First-principles data

formula  space group  case  method  remark  result  expt.
monoclinic perovskite bismuth manganite  No. 15  -  revPBE+D3  -  energy of formation -1.42 eV/atom  -
perovskite gadolinium manganite  -  -  PBE0  -  Debye temperature 479 K  Debye temperature = 474 K (orthorhombic, 300 K)
K2NiF4-type ZrBa₂S₄  -  cell and ions relaxed in r2SCAN+rVV10  G₀W₀@HSE06  -  calculated band gap 1.87 eV  -
chalcopyrite copper aluminum ditelluride  -  cell and ions relaxed in r2SCAN+rVV10  DD-r²SCANH with spin-orbit coupling  -  calculated least direct gap 2.23 eV  band gap = 2.06 eV (chalcopyrite, 300 K)
scheelite hafnium germanate  -  -  r²SCAN+D4  -  energy of formation -2.88 eV/atom  -
BeAlSiO4(OH)  P21/c  -  HSE06+D3  of the electrons alone, at long wavelengths  refractive index 1.64; birefringence 0.0201  refractive index = 1.655 (euclase, single crystal, at 589 nm, single value), size of the birefringence = 0.02 (euclase, at 589 nm, natural mineral)
Ru2TiSi  Fm-3m  -  r²SCANh  -  energy of formation -1.11 eV/atom  -
rocksalt silver chloride  -  -  r²SCAN+D3  -  bulk modulus 54 GPa  bulk modulus = 44.17 GPa (rock salt, single crystal, from stiffness constants)
orthorhombic PdSe2  Pbca  -  B3LYP  it relaxed far from the starting structure  energy of formation -0.40 eV/atom  -
tetragonal Sn₃NaK₃Se₈  No. 125  cell and ions relaxed in r2SCAN+rVV10  G₀W₀@PBE  -  calculated least direct gap 2.70 eV  -
rhombohedral GaF₃ (gallium fluoride)  No. 167  structure from r2SCAN relaxation  AFQMC  -  cohesive energy 4.26 eV per atom  cohesive energy = 4.35 eV per atom (heats of formation)
rhombohedral trinickel disulfide  -  -  AM05  -  lattice constant a 5.634 Å; lattice constant c 6.990 Å  a = 5.745, c = 7.139 Å
monoclinic InCsTe₂  No. 15  -  r²SCAN+D3  -  volume 43.3 Å³/atom  volume = 42.56 Å³/atom (293 K, diffraction)
monoclinic ZrS₃ (zirconium trisulfide)  No. 11  -  r²SCAN-L  without LO-TO splitting  top optical phonon 523 cm-1  highest zone-centre phonon = 530 cm⁻¹ (Raman)
monoclinic Cr₂K₃P₃S₁₂  No. 14  -  PBE+D3  it relaxed far from the starting structure  lattice constant a 9.606 Å; lattice constant b 11.859 Å; lattice constant c 19.077 Å; cell angle β 113.09 degrees  -
LiYF4  I41/a  -  vdW-DF3-opt2  -  isotropic shear modulus 31.5 GPa; isotropic Young's modulus 84.2 GPa; isotropic Poisson's ratio 0.334; elastic constant C11 121 GPa; elastic constant C12 57.7 GPa; elastic constant C13 62.6 GPa  shear modulus = 32 GPa, Young's modulus = 92 GPa (Voigt average of ultrasonic elastic constants), Poisson's ratio = 0.33 (laser rod material), C11 = 121 GPa (single crystal), C12 = 60.9 GPa (single crystal), C13 = 52.6 GPa (single crystal)
Eu2W3O12  C2/c  -  PBE  -  spin moment of Eu 6.01 μB  -
orthorhombic I  Cmce  -  PBEsol  -  lattice constant a 7.506 Å; lattice constant b 4.389 Å; lattice constant c 9.630 Å  a = 7.258, b = 4.783, c = 9.824 Å (293 K, selected crystallographic value, on the paper's own axes)
cubic USi₃ (uranium trisilicide)  No. 221  -  r²SCAN0  -  lattice constant a 4.046 Å  a = 4.03 Å (cubic, X-ray diffraction)
TlBiTe2  R-3m  on the r2SCAN+rVV10 structure  QSGW  -  calculated band gap 0.80 eV  -
211 MAX phase chromium aluminum carbide  -  -  revPBE+D3  -  lattice constant a 2.802 Å; lattice constant c 12.560 Å  a = 2.86, c = 12.82 Å (H phase)
rocksalt nickel(II) oxide  -  -  r²SCAN+D3  D3 may have made this false  volume 9.0 Å³/atom  volume = 9.08 Å³/atom (diffraction)
tetragonal Cr₅Ge₃  No. 140  -  LDA  -  energy of formation -0.04 eV/atom  -
Au (gold)  -  -  B3LYP  -  lattice constant a 4.228 Å  a = 4.08 Å (fcc)